DFT (LDA) run on strontium indium tin hydride SrInSnH (P3m1) finished: theoretical direct band gap = 0.418 eV
evGW@r2SCAN run on ScAlN2 (P3m1) finished: theoretical direct band gap = 5.152 eV
DFT (r2SCAN) run on ordered Cu2HgSi0.5Ge0.5S4 (Pm), +1% uniaxial strain along [100] finished: theoretical direct band gap = 0.533 eV
evGW0@PBEsol run on barium telluride BaTe (P63/mmc) finished: theoretical direct band gap = 2.700 eV
LAK run on B2NP (I-42d), at 1.5 GPa finished: theoretical direct band gap = 3.107 eV
LDA (VWN) run on palladium tin sulfide PdSnS4 (C2/m) finished: theoretical direct band gap = 1.022 eV
hybrid DFT (HSE06) run on potassium tantalum fluoride KTaF6 (Fm-3m) finished: theoretical direct band gap = 8.691 eV
hybrid DFT (HSE06) run on ordered Sn0.5Ge0.5S0.25Te0.75 (R3m) finished: theoretical direct band gap = 0.823 eV
r2SCAN+rVV10 run on HgAl2SeTe3 (P1) finished: theoretical direct band gap = 1.537 eV
GW (G0W0@r2SCAN) run on α-Si3N4, +4.5% shear strain between [0001] and [11-20] finished: theoretical direct band gap = 6.518 eV; vs measured: unstrained Si3N4 (P31c): optical gap 5.6 eV (powder, diffuse reflectance edge)
hybrid DFT (HSE06) run on Mg2PbS3 (P-3m1) finished: theoretical direct band gap = 2.627 eV
HSE06+D3(BJ) run on HfPt3S8 (P-3m1), -3% biaxial strain in the (0001) plane finished: theoretical direct band gap = 1.662 eV, total energy per atom referenced to zero strain = 25.23 meV/atom, ⟨σ∥⟩ (tension positive) = -7.404 GPa
DFT (PBEsol) run on ordered GaP0.25As0.5Sb0.25 (I-4), -3% uniaxial strain along [110], other dimensions held finished: theoretical direct band gap = 0.338 eV
TASK run on LiGaSSe (Cm) finished: theoretical direct band gap = 1.875 eV
DFT (PBEsol) run on α-AgGaO2, -1% uniaxial strain along [11-20] finished: theoretical direct band gap = 1.815 eV; vs measured: unstrained AgGaO2 (β, cristobalite structure, Pna21): band gap 2.18 eV
HSE12 run on yttrium gallium nitride YGaN2 (I-42d) finished: theoretical direct band gap = 3.965 eV
hybrid DFT (HSE06) run on ZrSn2S2Se4 (P-3m1) finished: theoretical direct band gap = 1.582 eV
r2SCAN0 run on scandium gallium nitride Sc5GaN6 (P2/m) finished: theoretical direct band gap = 2.304 eV
DFT (r2SCAN) run on TiSi2C3 (Imm2) finished: theoretical direct band gap = 1.271 eV
HSE06+D3(BJ) run on titanium tin platinum sulfide TiSnPtS6 (P3m1), on the lattice of TiSnPtSe6 finished: theoretical direct band gap = 1.060 eV
SCAN run on ordered AuIn0.5Ga0.5O2 (Pnnm) (remark: doubtful: the gap is so narrow that the bands may be crossed or inverted) finished: theoretical direct band gap = 0.068 eV
LAK run on Bi3O4I (P4/mmm) finished: theoretical direct band gap = 2.442 eV
HISS run on B-Ta2O5 (C2/c), at 3 GPa finished: theoretical direct band gap = 5.827 eV; vs measured: Ta2O5 (Amm2) at ambient pressure: band gap 4.0 eV (powder, diffuse reflectance)
DD-RSH-CAM run on potassium zinc antimonide K4ZnSb2 (R-3m), +1% biaxial strain in the (10-10) plane finished: theoretical direct band gap = 1.957 eV
GW (G0W0@r2SCAN) run on PbMgSSe (P-4m2), on the lattice of CdMgSSe finished: theoretical direct band gap = 0.912 eV
DFT (LDA) run on LiScAlBiO6 (R3), -1.5% uniaxial strain along [1-100] finished: theoretical direct band gap = 1.435 eV
HSE12 run on GaAl2B2P5 (Imm2) finished: theoretical direct band gap = 1.462 eV
HSE06+D3(BJ) run on Th3Se3H3IBr2 (Cm) finished: theoretical direct band gap = 3.808 eV
DSH run on calcium yttrium lithium sulfide CaYLiS3 (C2/m) finished: theoretical direct band gap = 3.322 eV
hybrid DFT (HSE06) run on ordered Mg0.5Cd0.5S (R3m), at 3 GPa finished: theoretical direct band gap = 3.107 eV
hybrid DFT (HSE06) run on lithium cadmium gallium telluride LiCd2GaTe4 (I-42m), at 6 GPa finished: theoretical direct band gap = 2.541 eV
DFT (r2SCAN) run on rubidium cesium iridium oxide Rb2CsIrO6 (Fm-3m) finished: theoretical direct band gap = 0.628 eV